## cubic zirconium(IV) nitride
MS2 results
enthalpy of formation: -1.63 eV/atom

## 312 MAX phase Ti<sub>3</sub>GeC<sub>2</sub>
vdW-DF2 results
remark: the same as without the splitting, since it is a metal in vdW-DF2
ω<sub>max</sub>(Γ) with LO-TO splitting: 612 cm-1

## orthorhombic Cu<sub>2</sub>Cs<sub>3</sub>I<sub>5</sub> in Pnma, orthorhombic
r2SCAN+D4 results
volume per atom: 42.5 Å³ per atom
experiment: volume 42.61 Å³/atom (diffraction)

## orthoferrite SmFeO<sub>3</sub> in Pnma, orthorhombic
PBE+U results
remark: 4f moments left out
m<sub>spin</sub>(Fe): 3.83 μB
experiment: ordered moment 3.692 μB (single crystal, for Fe, single-crystal neutron diffraction at 300 K)

## Na2SrGeS4 in R3c
HSEsol results
calculated smallest direct band-gap energy E<sub>g</sub>,dir: 3.82 eV
experiment: band gap 3.8 eV (powder, optical absorption edge)

## cubic potassium iodide in Fm-3m, cubic
r2SCAN+rVV10 results
static ε<sub>r</sub>: 4.7
experiment: static permittivity 4.94 (at 1 MHz)

## calcite-type ferric borate
vdW-DF2 results
volume per atom: 9.6 Å³ per atom
experiment: volume 8.95 Å³/atom (diffraction)

## spinel zinc chromite
MS2 results
second-order elastic constant C<sub>33</sub>: 276 GPa
second-order elastic constant C<sub>44</sub>: 87.3 GPa
second-order elastic constant C<sub>66</sub>: 87.3 GPa

## monoclinic tantalum trichloride in C2/m, monoclinic
revPBE results
remark: it relaxed far from the starting structure
enthalpy of formation: -1.12 eV/atom
experiment: TaCl3 (phase not stated): formation enthalpy -130.5 kcal/mol, or -1.415 eV/atom (298 K)

## BaSm2CuO5 in Pnma
PBE+D3 results
a-axis lattice constant: 12.362 angstrom
b: 5.756 angstrom
lattice constant c: 7.303 angstrom
experiment: a = 12.405, b = 5.744, c = 7.283 Å (diffraction, on the paper's own axes)

## cubic BZO, at the r2SCAN geometry
G₀W₀@PBE results
calculated energy band gap: 4.99 eV
experiment: band gap 4.97 eV (powder, 295 K, diffuse reflectance)

## orthorhombic beryllium silicon nitride
DFT (PBEsol) results
volume per atom: 8.3 Å³ per atom
experiment: volume 8.36 Å³/atom (diffraction)